Calculated properties

PBEsol gives zinc(II) oxide (P63/m, hexagonal) (remark: without LO-TO splitting) a highest phonon wavenumber at q = 0 (without LO–TO splitting) of 629 cm⁻¹. Experiment gives ZnO (P63mc) a highest zone-centre phonon of 552 cm⁻¹ (the silent B1 mode, at 10 K, by inelastic neutron scattering, on a single crystal). r2SCAN predicts that FePdP (P4/nmm, tetragonal) (remark: without LO-TO splitting) has a highest phonon wavenumber at q = 0 (without LO–TO splitting) of 416 cm⁻¹. PBEsol gives Ni2TaAl3 (Cmmm, orthorhombic) (remark: without LO-TO splitting) a highest phonon wavenumber at q = 0 (without LO–TO splitting) of 397 cm⁻¹. PBEsol predicts that CuAu-ordered CuInTe2 (P-4m2) (remark: without LO-TO splitting) has a highest phonon wavenumber at q = 0 (without LO–TO splitting) of 177 cm⁻¹. PBEsol predicts that SrCu3Si2 (P6/mmm, hexagonal) (remark: without LO-TO splitting) has a highest phonon wavenumber at q = 0 (without LO–TO splitting) of 323 cm⁻¹. r2SCAN gives Ga2N (R-3m, rhombohedral) (remark: without LO-TO splitting) a highest phonon wavenumber at q = 0 (without LO–TO splitting) of 373 cm⁻¹. MACE-MPA-0 (machine-learned potential) predicts that Bi2Sb4O8Se (P-1, triclinic) (remark: without LO-TO splitting) has a highest phonon wavenumber at q = 0 (without LO–TO splitting) of 650 cm⁻¹. HSE06 gives Be3ZnSe4 (P-43m, cubic) (at 10 GPa) (remark: without LO-TO splitting) a highest phonon wavenumber at q = 0 (without LO–TO splitting) of 627 cm⁻¹. HSE06 predicts that Mg3Zn2O5 (C2/m) (-0.75% biaxial strain in the (010) plane) (remark: without LO-TO splitting) has a highest phonon wavenumber at q = 0 (without LO–TO splitting) of 586 cm⁻¹. r2SCAN gives ordered Cs0.5Rb0.5YSe2 (P-6m2, hexagonal) (remark: without LO-TO splitting) a highest phonon wavenumber at q = 0 (without LO–TO splitting) of 229 cm⁻¹. PBEsol gives MgRuSn (Pmmm, orthorhombic) (on the lattice of MgRuGa) (remark: without LO-TO splitting) a highest phonon wavenumber at q = 0 (without LO–TO splitting) of 375 cm⁻¹. r2SCAN+D3(BJ) gives PtN2O2 (R-3m, rhombohedral) (+4.5% biaxial strain in the (0001) plane) (remark: without LO-TO splitting) a highest phonon wavenumber at q = 0 (without LO–TO splitting) of 2497 cm⁻¹. r2SCAN gives NaBiZr2O6 (R3, rhombohedral) (remark: without LO-TO splitting) a highest phonon wavenumber at q = 0 (without LO–TO splitting) of 775 cm⁻¹. PBEsol predicts that silicon diselenide (Pa-3, cubic) (remark: without LO-TO splitting) has a highest phonon wavenumber at q = 0 (without LO–TO splitting) of 322 cm⁻¹. Measurements on SiSe2 (bulk chain structure of edge-sharing tetrahedra, Ibam) find a highest zone-centre phonon of 515 cm⁻¹ (Raman). CHGNet 0.3.0 (machine-learned potential) predicts that Rb2VCl3F (Immm, orthorhombic) (+0.8% uniaxial strain along [001]) (remark: not the ground state; without LO-TO splitting) has a highest phonon wavenumber at q = 0 (without LO–TO splitting) of 317 cm⁻¹. r2SCAN predicts that cadmium telluride (P3m1, trigonal) (remark: without LO-TO splitting) has a highest phonon wavenumber at q = 0 (without LO–TO splitting) of 162 cm⁻¹. As measured, CdTe (F-43m) has a highest zone-centre phonon of 141 cm⁻¹ (Raman scattering).